Crystal, Symmetry, System, Method, Result, lab value
In2CS, R-3m, -, PET-MAD-S 1.6 (machine-learned potential), single-crystal elastic constant C44 43.49 GPa; Poisson's ratio (Voigt–Reuss–Hill average) 0.267; longitudinal wave velocity of the polycrystalline aggregate 5.182 km s⁻¹; transverse elastic wave velocity in the polycrystal 2.924 km s⁻¹; ΘD (elastic) 378.0 K, -
nickel oxide (NiO), R3̄m, strained +5.4% in shear between [11̄00] and [0001], PBEsol, magnetic moment per atom 0.00 μB/atom, -
Al₂Ti₃V₃C₄, P3m1, -, PBE, electronic DOS in a window of about ±0.4 eV centered on the Fermi energy 0.445 states/eV per atom, -
perovskite sodium zinc fluoride, -, ε_biax = -3% in the (001) plane, CHGNet 0.3.0 (machine-learned potential), volume per atom 11.9 A^3/atom, "unstrained NaZnF3 (Pnma): volume = 11.72 Å³/atom (293 K, diffraction)"
SnPbSb₂, R3m, -, PET-OMAD-S+D3(BJ) (machine-learned potential), wavenumber of the lowest-lying optical phonon at the Brillouin zone centre (negative if imaginary) 16.55 cm^-1, -
Os₂ReYSi₂, Cmmm, under 1.5 GPa pressure, LDA, electronic DOS in a window of about ±0.2 eV centered on the Fermi energy 0.716 states/eV per atom, -
ZrPtS4, -, sheet, HSE06@PBE, VBM depth below vacuum 6.37 eV, -
In₂CuAg, Pmm2, under 16 GPa pressure, r2SCAN, volume per atom 16.5 A^3/atom, -